Computed values

Formula  Symmetry  Case  Functional  Result  experimental value
HfTiN2  Pmmn  at 3 GPa  PET-MAD-S 1.6 (machine-learned potential)  atomic volume 10.4 Å^3/atom  -
Sc2Ga2AlN5  I-4m2, tetragonal  -  SevenNet-l3i5 (machine-learned potential)  ΔH_f -1.07 eV/atom  -
Ti3MoN2  Imm2, orthorhombic  (001) biaxial strain, ε = -2%  PET-OMAD-S (machine-learned potential)  atomic volume 11.8 Å^3/atom  -
Sr2ZrSnO6  I4/m, tetragonal  -  HSE  computed E_g 5.96 eV  -
InAl2As2Sb  Cm, monoclinic  -  LAK  computed minimum direct energy gap 1.430 eV  -
LiZr2S4  C2/m, monoclinic  (100) biaxial strain, ε = -3.6%  r²SCAN  computed E_g 0.00 eV  -
Mo3WS8  Pmm2, orthorhombic  (010) in-plane biaxial strain of +1.6%, no out-of-plane cell relaxation  rev-vdW-DF2  computed E_g 0.71 eV  -
SrPbTi2O6  Pmm2, orthorhombic  +4.5% shear deformation between [001] and [100]  r²SCAN  static k value 75.8  unstrained SrPbTi2O6 (alloy, P4mm): static permittivity = 813 (298 K, dielectric measurement at 100 Hz)